At the HSE06 level, LaNi2ScSn2 (space group No. 164) shows a bulk modulus K of 92 GPa.
At the GGA-PBEsol level, Pd8Zn (space group I4/mmm) shows a bulk modulus K of 197 GPa.
According to GGA-PBEsol, K2Li2SnTe4 (space group No. 42) has a bulk modulus K of 18 GPa.
According to GGA-PBEsol, Sn2Ge2S3Se (space group Cm) has a bulk modulus K of 46 GPa.
According to HSE06, SrBaAl2 (space group Amm2) has a bulk modulus K of 25 GPa.
According to HSE06, CuGeSiTa (space group No. 129) has a bulk modulus K of 168 GPa.
According to SevenNet-0+D3(BJ) (machine-learned potential), Ga2In2S2SeTe (space group No. 8) has a bulk modulus K of 28 GPa.
At the HSE06+D3(BJ) level, Al2CdCl8Zn (space group No. 1) shows a bulk modulus K of 10 GPa.
According to SOGGA, BaGaOSr2 (space group No. 123) has a bulk modulus K of 41 GPa.
According to GGA-PBEsol, γ-BrCu (under an applied pressure of 1.5 GPa) has a bulk modulus K of 63 GPa. When BrCu (F-43m) is measured, the bulk modulus is 36.6 GPa (powder, high-pressure neutron diffraction).
At the PET-MAD-S 1.6 (machine-learned potential) level, BeHSbSr (space group No. 156) shows a bulk modulus K of 48 GPa.
According to SevenNet-0+D3(BJ) (machine-learned potential), GePdTi (space group No. 216) has a bulk modulus K of 141 GPa.
At the GGA-PBEsol level, Pb4S3Se (space group No. 47) shows a bulk modulus K of 58 GPa.
At the GGA-PBEsol level, AgAl3Cu4 (space group No. 156) shows a bulk modulus K of 121 GPa.
At the GGA-PBEsol level, Hf3NiIr2Cu3Al3 (space group Imm2) shows a bulk modulus K of 177 GPa.
According to GGA-PBEsol, MgRb2Se4Zn2 (space group No. 12) has a bulk modulus K of 30 GPa.